Within MACE-MPA-0 (machine-learned potential), CuAu-ordered Ga2SbAs (P-4m2) (+0.8% biaxial strain in the (110) plane) (remark: without LO-TO splitting) is found to have a top zone-centre optical mode of 224 cm^-1.
rhombohedral IrCuCd4Al2 (R3m) was studied in SevenNet-l3i5 (machine-learned potential), where its cell volume per atom equals 19.7 Å³/atom.
rhombohedral Sc2Se3 (R-3m) was studied in DFT-LDA, where its min. optical phonon freq. at Γ (imag. as negative) equals 69.09 cm^-1.
Within DFT (PBEsol), hexagonal LaAl3C3 (P6_3/mmc) (biaxial ε_∥ = -1.2%, (0001) plane) is found to have a cell volume per atom of 13.1 Å³/atom.
hexagonal ZrSiC2 (P6_3mc) was studied in optB88-vdW (remark: doubtful: it includes the strain energy of another functional's geometry), where its ΔH_f equals -0.06 eV per atom.
PdNiGe (P63/mmc) was studied in SevenNet-l3i5 (machine-learned potential), where its ΔH_f equals -0.38 eV per atom.
Within DFT-LDA, monoclinic CaMnO2 (C2/m) is found to have a largest local spin magnetic moment μ_spin of 4.322 μ_B.
A 2D form of VReS4 (uniaxial Δa/a_0 = +4.5%, with a the shortest lattice vector) was studied in r2SCAN meta-GGA, where its IP equals 5.73 eV.
Within PET-OMat-S (machine-learned potential), MgCu2-type ZrZn2 (under uniaxial strain of -1% in the [001] direction) is found to have an energy difference ΔE with respect to the unstrained lattice of 0.763 meV/atom and a stress along the uniaxial loading direction (positive for tension) of -1.449 GPa.
Within MACE-MPA-0 (machine-learned potential), rhombohedral SnGeC3 (R3m) (remark: without LO-TO splitting) is found to have a top zone-centre optical mode of 747 cm^-1.
In experiments on RuTe2 (Pa-3), the highest zone-centre phonon is 247 cm⁻¹ (single crystal, 80 K, far-infrared reflectance peak). marcasite-type RuTe2 (Pnnm) was studied in DFT (PBEsol) (remark: without LO-TO splitting), where its top zone-centre optical mode equals 243 cm^-1.
Within HSE06@PBE, orthorhombic SrZrO3 (Imma) (biaxial ε_∥ = -1.6%, (001) plane) is found to have a calculated E_gap of 5.42 eV.
monoclinic Mg4HfSiO8 (C2/m) (under uniaxial strain of -1% in the [010] direction) was studied in PET-OMAD-S (machine-learned potential), where its energy difference ΔE with respect to the unstrained lattice equals 0.535 meV/atom and its stress along the uniaxial loading direction (positive for tension) equals -1.611 GPa.
As measured, Hf (P63/mmc) has a volume of 22.38 Å³/atom (diffraction). hcp Hf (P63/mmc) was studied in rSCAN, where its cell volume per atom equals 22.4 Å³/atom.
trigonal CdGe2I6 (P-3m1) (+3% (0001) biaxial strain, out-of-plane dimension fixed) was studied in PBE0@PBE, where its calculated direct band gap equals 3.446 eV.
In experiments on ZnS (phase not stated), the band gap is 3.66 eV (direct, bulk). Within PBE+D3(BJ), trigonal ZnS (P3m1) is found to have a calculated E_gap of 1.98 eV.